First-principles data

AgBi2PSe2 (I-4m2) by sX-LDA => calculated E_gap 0.00 eV
tetragonal NbPt₂Al₅ (I4/mmm, tetragonal) by LDA => calculated E_gap 0.00 eV
tetragonal ZrNi₂Cd₅ (I4/mmm, tetragonal), on the lattice of ZrNi2Al5 by SOGGA => calculated E_gap 0.00 eV
Al6Te2Se3S (P3m1), +2% biaxial strain in the (0001) plane by HSE06+D3 => calculated E_gap 1.74 eV
monoclinic Ca₄Ni₄Al (C2/m, monoclinic), +1.5% biaxial strain in the (010) plane by HSE => calculated E_gap 0.00 eV
ZnS (P63mc), +2.25% uniaxial strain along [1-100] by revPBE0 => calculated E_gap 4.04 eV; vs lab value: unstrained ZnS (zincblende, F-43m): band gap 3.68 eV (300 K)
tetragonal Fe₅Ga₄Si (P4/mmm, tetragonal) by HSE => calculated E_gap 0.00 eV
ZnSnP14 (Pnma), -3% uniaxial strain along [010] by HSE => calculated E_gap 1.75 eV; vs lab value: unstrained ZnSnP14 (Pnma): band gap 1.6 eV
double perovskite Ba₂YSbO₆ by evGW0@r2SCAN => calculated E_gap 6.37 eV
monoclinic Ba₂MnB₂O₆ (C2/m, monoclinic), spins ferromagnetic by DD-RSH-CAM => calculated E_gap 6.82 eV
monoclinic Sr₄GeSeBr₂ (P2/m, monoclinic), on the lattice of Sr4GeSeI2 by GGA-PBEsol => calculated E_gap 0.00 eV
hexagonal Ti₄GaAlN₂ (P-6m2, hexagonal) by HSE => calculated E_gap 0.00 eV